Calculated properties

At the r²SCAN level, ordered Cs₀.₅Rb₁.₅Se (P4̄m2, tetragonal) shows a mean electron effective mass of 0.34 electron masses. According to r²SCAN, Nb₆WZn (I4/mmm, tetragonal) has a density of states within about 0.2 eV of the Fermi level of 1.048 states/eV per atom. According to rVV10, As₂O₃ (Pnma, orthorhombic) (remark: without LO-TO splitting) has a highest zone-center phonon frequency of 650 cm⁻¹. Experiment gives As2O3 (P21/c) a highest zone-centre phonon of 814 cm⁻¹ (Raman). According to PET-OMat-S (machine-learned potential), Ti₂AgAl₃ (P3m1, trigonal) has a volume of 17.0 Å³ per atom. At the MACE-MPA-0+D3(BJ) (machine-learned potential) level, SrRuTeO₆ (P312, trigonal) (under uniaxial strain of -1.6% in the [0001] direction) shows a volume of 14.3 Å³ per atom. At the GGA-PBEsol level, Ir₃Ga₂Al (P4/mmm, tetragonal) ((001)-plane biaxial strain: +0.75%) (remark: doubtful: the average over energy may be far from the value at the Fermi level itself, and can even change the other way) shows a density of states within about 0.2 eV of the Fermi level of 0.422 states/eV per atom. According to HSE, PbSi2CGe2 (P3m1) (+1% biaxial strain in the (11-20) plane) has an energy relative to the unstrained cell of 2.484 meV/atom and a mean in-plane stress, positive in tension of 1.941 GPa. According to SevenNet-l3i5+D3(BJ) (machine-learned potential), In₂Ga₄PAs₅ (Pmm2, orthorhombic) has a volume of 24.2 Å³ per atom. At the DFT-LDA level, NiGaO₃ (P6₃/mmc, hexagonal) shows a density of states within about 0.2 eV of the Fermi level of 0.261 states/eV per atom, a spin polarisation near the Fermi level of 97.72 % and a largest spin moment on one atom of 0.727 μB. According to evGW@r2SCAN, BaTa₂As₂O₁₁ (R3̄m, rhombohedral) ((112̄0)-plane biaxial strain: -1.2%) has a theoretical band gap of 5.67 eV. According to r²SCAN, A-La₂O₃ (under uniaxial strain of +1.5% in the [112̄0] direction) has a volume of 16.5 Å³ per atom. Experiment gives unstrained La2O3 (Ia-3) a volume of 18.62 Å³/atom (diffraction). At the r2SCAN+D3(BJ) level, ordered NI₀.₅Br₀.₅Cl (P1̄, triclinic) shows an energy of mixing from NBrCl and NICl in the P-1 structure of 0.892 meV/atom.